## GaP
PET-OMAD-S (machine-learned potential) results
mean atomic volume: 20.1 Å^3/atom
measured: volume 20.24 Å³/atom (diffraction)

## PtPdTe4 (P21/c)
SevenNet-l3i5 (machine-learned potential) results
Hill-averaged shear modulus G$_{H}$: 14.36 GPa
E$_{Hill}$: 40.67 GPa
polycrystalline Poisson's ratio ν (Hill average): 0.416
polycrystalline longitudinal elastic wave velocity v$_{l}$: 3.344 km/s
transverse sound velocity v$_{t}$ of the polycrystalline aggregate: 1.267 km/s
θ$_{D}$ from the mean sound velocity: 146.1 K

## Al$_{3}$GaN$_{4}$ (P-43m), C substitutional on N, site fraction 1/16
LDA results
remark: doubtful
total magnetization of the cell: 0.106 μ_B
largest local magnetic moment (spin contribution): 0.016 μ_B

## 3R-MoS$_{2}$, sheet, thickness of 2 layers
r2SCAN+D3(BJ) results
m$_{e}$*: 0.44 m₀